DFT-PBEsol run on inverse Heusler Fe2CoGe, point defect Ni_Fe (next to 4 Co and 4 Fe), substituted fraction x = 1/16 finished: mean density of states in a window of roughly ±0.4 eV centred on EF = 0.664 states/eV per atom, spin polarisation in the vicinity of the Fermi level = -7.29 %, total spin moment per cell = 38.29 μB, maximum spin magnetic moment on a single atom = 2.671 μB
optB88-vdW run on WMo6 [I4/mmm, no. 139] finished: mean density of states in a window of roughly ±0.4 eV centred on EF = 0.658 states/eV per atom
PET-OMat-S (machine-learned potential) run on Ba2CdS3 [Pnma, no. 62], point defect Ca_Ba (10-fold site), substituted fraction x = 1/16 finished: substitutional energy = 0.62 eV
rVV10 run on SnGeO3 [P21/c], sheet, 1 layer finished: cleavage energy Ecl = 0.29 J/m^2
DFT-HSE06 run on (010) Zr3Ti2TaN6 surface [C2/m, no. 12], slab thickness = 9.4 Å (remark: doubtful: it includes the strain energy of another functional's geometry) finished: surface energy per unit area = 2.48 J/m^2
MS-B86bl run on In6PAs5 [R3, no. 146], point defect Sn_As (site 2 of 3), substituted fraction x = 1/20 (remark: doubtful: it includes the strain energy of another functional's geometry) finished: substitutional energy = 1.46 eV
PET-MAD-S 1.6 (machine-learned potential) run on In2Ga5P2As5 [Cm, no. 8], neutral point defect V_Ga (site 5 of 5), 42-atom supercell, referenced to the pure elements finished: E_f = 3.52 eV
DFT-r2SCAN run on Mo3ReS6Te2 [Pmm2], neutral Te-on-S antisite (site 3 of 3), 24-atom cell finished: mean density of states in a window of roughly ±0.4 eV centred on EF = 0.224 states/eV per atom
AM05 run on ZrTa3Ga2 [Fmm2], (110) surface, 4.5 Å film (remark: doubtful: it includes the strain energy of another functional's geometry) finished: surface energy per unit area = 2.24 J/m^2
r2SCAN+rVV10 run on (110) Ga-III surface [I4/mmm, no. 139], slab thickness = 10.0 Å finished: WF = 4.44 eV [measured: Ga (Cmce): work function = 4.2 eV]
HISS run on YHg3 [P63/mmc, no. 194], point defect Ag_Hg, substituted fraction x = 1/18 finished: mean density of states in a window of roughly ±0.4 eV centred on EF = 0.417 states/eV per atom
DFT-PBEsol run on (010) CaAuBiSe3 surface [P21/m, no. 11], slab thickness = 6.0 Å finished: electron affinity (EA) = 3.22 eV
r2SCAN+D4 run on stibnite Sb2S3 [Pnma, no. 62], point defect Br_S (3-fold site), substituted fraction x = 1/24 finished: computed widest DOS gap near the Fermi level EF = 1.174 eV, computed ε(lowest unoccupied) − ε(highest occupied) = 0.000 eV [measured: undoped Sb2S3 (orthorhombic stibnite, Pnma): band gap = 1.7 eV (single crystal, optical absorption)]
DFT-r2SCAN run on (10-11) Ag6Cu surface [R-3, no. 148], slab thickness = 14.2 Å finished: mean density of states in a window of roughly ±0.2 eV centred on EF = 0.291 states/eV per atom
DFT-r2SCAN run on TlCdSbCl6 [P312], (11-20) surface, 13.7 Å film finished: average nearest-neighbor distance ⟨dNN⟩ = 2.572 Å, separation of the film's two opposite outermost atomic planes = 12.51 Å, separation of the closest pair of atoms = 2.407 Å
DFT-r2SCAN run on Sr2Nb2O7 [C2/m, no. 12], neutral point defect V_O (2-fold site), 33-atom supercell, referenced to the pure elements finished: E_f = 5.80 eV
DFT-HSE06 run on Rb2Na2ThO4 [C2/m], neutral O vacancy (3-fold site), 27-atom cell finished: computed widest DOS gap near the Fermi level EF = 2.276 eV, computed ε(lowest unoccupied) − ε(highest occupied) = 0.555 eV
TM run on ZnPbSi [F-43m, no. 216] finished: mean atomic volume = 22.6 Å³/atom
LDA+U run on IrAlO4 [Cmmm] finished: mean density of states in a window of roughly ±0.4 eV centred on EF = 0.460 states/eV per atom
HSE06+D3(BJ) run on ordered Hf0.5Ti0.5Se1.25Te0.75 [Pm, no. 6], two-dimensional crystal, 1L finished: computed bandgap = 0.00 eV
PBEsol+DMFT run on Mg2RuCoSb2 [C2/c, no. 15], point defect Fe_Co, substituted fraction x = 1/4 finished: maximum long-time d-shell magnetic moment in the paramagnetic phase = 1.932 μB, max. d-shell μ_inst = 2.355 μB
PET-OMat-S+D3(BJ) (machine-learned potential) run on ordered CdSnP1.5As0.5 [C2, no. 5] finished: Voigt–Reuss–Hill shear modulus = 28.33 GPa, Hill Young's modulus EH = 73.29 GPa, maximum phonon frequency at Γ (simulation cell) = 337.8 cm⁻¹, Poisson's ratio (Hill) = 0.293, longitudinal sound velocity vl (polycrystalline) = 4.386 km/s, polycrystalline transverse sound velocity = 2.371 km/s
HSE06+D3(BJ) run on InGaSe3 [P21/m, no. 11] finished: computed minimum direct band gap = 1.429 eV, hole effective mass (harmonic mean over directions) = 0.571 mₑ
SCAN+rVV10 run on (101) Au4Al surface [I4/m, no. 87], slab thickness = 11.6 Å finished: computed bandgap = 0.00 eV [measured: bulk Au4Al (cubic): band gap = 0 eV (metallic, no gap)]